[DFT (PBEsol)] CuInTe2 in R3m, -0.8% biaxial strain in the (0001) plane: V/N = 29 A^3/atom; vs observed: unstrained CuInTe2 (I-42d): volume = 29.33 Å³/atom (diffraction)
[DFT-LDA] BN in Fmm2, +2.4% uniaxial strain along [100]: CBM effective mass = 0.47 m_0
[GFN1-xTB (tight binding)] Ga3AlP4 in R3m, -1.2% biaxial strain in the (0001) plane: V/N = 22 A^3/atom
[SCAN] Cu2GaAlO4 in P-3m1, No. 164, (0001)-plane biaxial strain: -1.2%: theoretical min. direct gap = 2.664 eV
[DFT (PBE)] ordered IrGe0.25Si0.75 in Pm, No. 6: mean distance between the iridium site and the 10 closest atoms = 2.690 angstrom
[DFT-LDA] AlCNi3 in Pm-3m, No. 221: V/N = 10 A^3/atom
[vdW-DF-cx] FeNiP2S6 in C2: magnetization M = 0.2 Bohr magnetons per atom
[DFT-LDA] TaMoSe2Te2 in P3m1, +2.4% biaxial strain in the (0001) plane: density of electronic states g(E) within roughly 0.2 eV on either side of the Fermi level = 0.529 states/eV per atom, strain-induced change in total energy = 14.41 meV/atom, average in-plane normal stress (+ tensile, − compressive) = 4.206 GPa
[WC] CoAg in R-3m, No. 166: magnetization M = 0.9 Bohr magnetons per atom
[r2SCAN meta-GGA] LiMnPO4 in Pnma, +3% uniaxial strain along [001] (remark: not the ground state): highest spin moment of any atom = 4.577 μB; vs observed: unstrained LiMnPO4 (olivine, Pnma): ordered moment = 5.2 μB (for Mn, neutron diffraction)
[Stillinger-Weber (force field)] Zn6S3SeTe2 in P3m1, No. 156, +1.6% biaxial strain in (0001), no Poisson relaxation: strain-induced change in total energy = 9.130 meV/atom, average in-plane normal stress (+ tensile, − compressive) = 3.718 GPa
[DFT-LDA] RuCo3Cu2 in Pmmm, No. 47: density of electronic states g(E) within roughly 0.2 eV on either side of the Fermi level = 1.146 states/eV per atom, spin polarization near EF = -42.02 %, highest spin moment of any atom = 1.579 μB